Computed values

Bi2Al4O9 (Pbam, orthorhombic) by DFT-r2SCAN -> V/N 12 Å³/atom [expt.: volume = 11.91 Å³/atom (300 K, diffraction)]